Within DFT-r2SCAN, Nb5B8F2 [Immm] is found to have a density of 6.34 g/cm³, an energy above competing phases of 102 meV/atom, a cohesive energy of 6.67 eV/atom and a states at Fermi level of 0.29 per eV per atom.
2H-CuScO2 [P6_3/mmc] was studied in DFT-HSE06, where its calculated band gap equals 3.67 eV. As measured, CuScO2 (phase not stated) has an optical gap of 3.3 eV.
RbNa2Nb3O9 [Amm2] was studied in DD-r2SCANH with spin-orbit coupling, where its calculated band gap equals 4.23 eV.
Within DFT-HSE06, M'-YTaO4 is found to have a calculated least direct gap of 6.10 eV and a calculated band gap with spin-orbit coupling of 5.67 eV. Experiment gives it an optical gap of 5.1 eV (at an unstated temperature, from absorption and luminescence, on a powder). Experiment gives YTaO4 (C2/c) an optical gap of 5.0 eV (single crystal, absorption edge from Tauc plots of polarized transmittance).